Compound & Space group & System & Functional & Computed VBM–CBM gap [eV] & lab value \\
\hline
monoclinic LuScTi2O7 (lutetium scandium titanium oxide) & C2, monoclinic & - & HISS & 6.3 & - \\
tetragonal intermetallic RhCu8 & I4/mmm, tetragonal & - & r²SCAN+rVV10 & 0.0 & - \\
tetragonal BeCdO2 (beryllium cadmium oxide) & P-4m2, tetragonal & - & r²SCAN & 1.4 & - \\
rhombohedral CaZn2WO6 (calcium zinc tungsten oxide) & R3, rhombohedral & - & r²SCAN & 3.3 & - \\
NbNO & I41md & - & PBE0-1/3 & 3.4 & NbNO (P21/c): optical gap 2.1 eV (at an unstated temperature, on a film) \\
AgZnGaSe3 & Cm & - & r²SCAN+D3(BJ) & 0.6 & - \\
rhombohedral HgPb4Se3Te2 & R3m, rhombohedral & - & GGA-PBEsol & 0.4 & - \\
tetragonal intermetallic Nb2MoCu & P4/mmm, tetragonal & - & M06-SX & 0.0 & - \\
rhombohedral ZnCd5SSe5 & R3, rhombohedral & +1% equibiaxial strain in (0001), other strain components zero & PBEsol+D3 & 0.8 & - \\
Ga5AlP4Sb2 & Pmm2 & - & LDA & 0.2 & - \\
orthorhombic ordered LaCo2As0.5P1.5 & Amm2, orthorhombic & - & PBEsol+SOC & 0.0 & - \\
monoclinic ordered FrTlI1.5Br0.5 & Pm, monoclinic & uniaxially strained by -2% along [001] & LC-ωPBE & 8.3 & - \\